In experiments on CH6BF4N3 (R3m), the optical gap is 6.42 eV (UV transmission cut-off edge). HSE06+D3 gives CH6BF4N3 (R3m, #160) a calculated min. direct gap of 7.482 eV.
hybrid DFT (HSE06) gives NbTlBa2O6 (R-3, #148) (-0.8% uniaxial deformation along [0001]) a calculated min. direct gap of 3.988 eV, an E(ε) − E(0) of 0.510 meV atom⁻¹ and a uniaxial stress (tension positive) of -1.389 GPa.